{"formula": "epsilon-Au3In(100) surface", "case": "slab thickness = 9.4 Å", "xc": "PBEsol", "density of states within about 0.2 eV of the Fermi level [states/eV per atom]": 0.383}
{"formula": "Ge1 Si1", "sg": "#1", "case": "neutral germanium-on-silicon antisite defect (Ge_Si) (site 1 of 5), Si-rich environment, 30 atoms per supercell", "xc": "SevenNet-l3i5 (machine-learned potential)", "formation energy [eV]": -0.05}
{"formula": "Ge1 Si1 W1(010) surface", "sg": "#8", "case": "slab thickness = 4.6 Å", "xc": "PBEsol", "work function [eV]": 4.67}
{"formula": "Hf2ZrTiN4Br4", "sg": "Fmm2", "case": "sheet, 2 layers", "xc": "SCAN", "remark": "doubtful", "electron affinity [eV]": 5.15}
{"formula": "O6 Sr1 Te2", "sg": "#63", "xc": "PBEsol", "mean electronic relative permittivity": 4.642, "long-wavelength refractive index (mean over directions)": 2.154}
{"formula": "niobium metal (Nb)", "sg": "#229", "case": "(111)-oriented surface, slab thickness = 6.7 Å", "xc": "LDA", "density of states within about 0.2 eV of the Fermi level [states/eV per atom]": 1.068}
{"formula": "Mo2 S3 Se1", "sg": "#164", "case": "neutral sulfur-on-selenium antisite defect (S_Se), 36-atom supercell, referenced to the pure elements", "xc": "PBE+D3(BJ)", "formation energy [eV]": -0.57}
{"formula": "IrCo3Si4", "sg": "R3", "case": "neutral Co vacancy, 32-atom cell", "xc": "PBEsol", "mean outward shift of the defect site's first shell of neighbours [Å]": -0.029, "largest shift of a host atom [Å]": 0.100}
{"formula": "Pt3Se4Te2", "sg": "P3m1", "xc": "PBE+D3(BJ)", "lattice constant a [Å]": 3.874, "lattice constant c [Å]": 14.56, "density [g/cm³]": 10.15, "mean distance to the nearest neighbour [Å]": 2.581, "mean spacing of the layers [Å]": 14.56}
{"formula": "Al2 Ga1 O6 Y1", "sg": "#155", "xc": "PBE", "lattice constant a [Å]": 5.167, "lattice constant c [Å]": 27.56, "density [g/cm³]": 4.825, "mean distance to the nearest neighbour [Å]": 1.957, "mean distance from Y to its 6 nearest neighbours [Å]": 2.205}
{"formula": "Cd1 S2 Se1 Zn2(100) surface", "sg": "#119", "case": "slab thickness = 5.9 Å", "xc": "r2SCAN", "electron affinity [eV]": 3.67}
{"formula": "WC-type tantalum mononitride(11-20) surface", "case": "slab thickness = 7.4 Å", "observed": "TaN (phase not stated): work function 4.3 eV (film, approximate, gate metal)", "xc": "PBE", "work function [eV]": 4.42}
{"formula": "CsCl-type cobalt monosilicide(110) surface", "case": "slab thickness = 7.8 Å", "xc": "PBEsol", "net magnetic moment [μB per atom]": 0.09}
{"formula": "manganese aluminum germanide (MnAlGe)", "case": "film, in (100) orientation,, slab thickness of about 8 Å", "xc": "optB86b-vdW", "net magnetic moment [μB per atom]": 0.76}
{"formula": "Ba2 O6 Ti1 Zr1", "sg": "#99", "observed": "Ba2 O6 Ti1 Zr1 (alloy, Pm-3m): band gap 3.3 eV (diffuse reflectance)", "xc": "PBEsol", "theoretical widest gap near the Fermi level [eV]": 2.415, "theoretical gap between filled and empty levels [eV]": 2.415}
{"formula": "Mg4 Se3 Te1", "sg": "#8", "xc": "PBEsol", "volume [Å³ per atom]": 27.8}
{"formula": "Hf3SSe5", "sg": "Cm", "case": "sheet, 1 layer", "xc": "PET-OMAD-S+D3(BJ) (machine-learned potential)", "cleavage energy [J/m²]": 0.70}
{"formula": "Sc1 Se2 Tl1(11-20) surface", "sg": "#166", "case": "slab thickness = 5.9 Å", "xc": "PBEsol", "mean distance to the nearest neighbour [Å]": 2.735, "distance between the film's outermost nuclei [Å]": 4.324, "shortest distance between two atoms [Å]": 2.540}
{"formula": "As1 In3 P1 Sb1(11-20) surface", "sg": "#156", "case": "slab thickness = 8.7 Å", "xc": "PBEsol", "surface energy [J/m²]": 0.47}
{"formula": "Ga1 In1 P2(100) surface", "sg": "#31", "case": "slab thickness = 8.1 Å", "observed": "bulk Ga1 In1 P2 (alloy, F-43m): band gap 1.9 eV (295 K)", "xc": "revTPSS", "theoretical smallest direct gap [eV]": 1.873}
{"formula": "ilmenite-type NaNbO3", "sg": "R-3", "case": "(10-11) surface, 4.5 Å film", "xc": "PBE", "ionization potential [eV]": 6.47}
{"formula": "Al2 S1 Se1", "sg": "#160", "case": "2D slab, 1-layer slab", "xc": "PBE+D3(BJ)", "remark": "doubtful", "electron affinity [eV]": 3.94}
{"formula": "Co1 Ir2", "sg": "#164", "xc": "PW91", "density of states within about 0.2 eV of the Fermi level [states/eV per atom]": 1.068, "mean Fermi velocity [10⁵ m/s]": 4.632, "spin polarisation near the Fermi level [%]": -17.01, "largest spin moment on one atom [μB]": 1.472}
{"formula": "niobium digermanide (NbGe2)", "sg": "#139", "case": "(001)-oriented surface, slab thickness = 4.2 Å", "xc": "r2SCAN", "remark": "doubtful: it includes the strain energy of another functional's geometry", "surface energy [J/m²]": 1.25}